Computed values

FeNi5Al2 (I4/mmm); PET-OMat-S (machine-learned potential); cell volume per atom 11.4 Å^3/atom
Ba3NbFe2S9 (P-3m1); PET-OMat-S (machine-learned potential); cell volume per atom 22.3 Å^3/atom
MoBa3S6 (C2/m, No. 12); PET-MAD-S 1.6 (machine-learned potential); cell volume per atom 28.2 Å^3/atom
SnGa2Y3Ge (Cm, No. 8); LDA; cell volume per atom 22.1 Å^3/atom
Ir3B2 (Imma, No. 74), -0.5% axial strain in the [001] direction; MACE-MPA-0 (machine-learned potential); cell volume per atom 11.8 Å^3/atom
K3InF6 (I4/m); r2SCAN; cell volume per atom 17.7 Å^3/atom [expt.: K3InF6 (Fd-3): volume = 17.36 Å³/atom (diffraction)]
MgIn2O4 (Cmce); HSE06; cell volume per atom 12.3 Å^3/atom
MnP-type molybdenum monoarsenide, -1% (001) biaxial strain; HSE06; cell volume per atom 15.7 Å^3/atom
CdPb4Te5 (I4/mmm, No. 139), +1% (001) biaxial strain; PET-OMAD-S (machine-learned potential); cell volume per atom 32.8 Å^3/atom
TaW2ReS8 (Cm); r²SCAN+D3(BJ); cell volume per atom 18.0 Å^3/atom
Hf3Ru4Ge4 (Immm); PBEsol; cell volume per atom 16.0 Å^3/atom
phosphorus(III) fluoride (Ama2, No. 40), +0.75% (100) biaxial strain; rev-vdW-DF2; cell volume per atom 17.1 Å^3/atom
Na3LaSe3 (R-3, No. 148); r2SCAN; cell volume per atom 28.9 Å^3/atom
GaAl4PAs4 (Imm2); PET-OMAD-S (machine-learned potential); cell volume per atom 22.3 Å^3/atom
SbS (P-3m1); SevenNet-l3i5+D3(BJ) (machine-learned potential); cell volume per atom 24.3 Å^3/atom
Ta3ZrW2C3 (P3m1); MACE-MPA-0 (machine-learned potential); cell volume per atom 13.7 Å^3/atom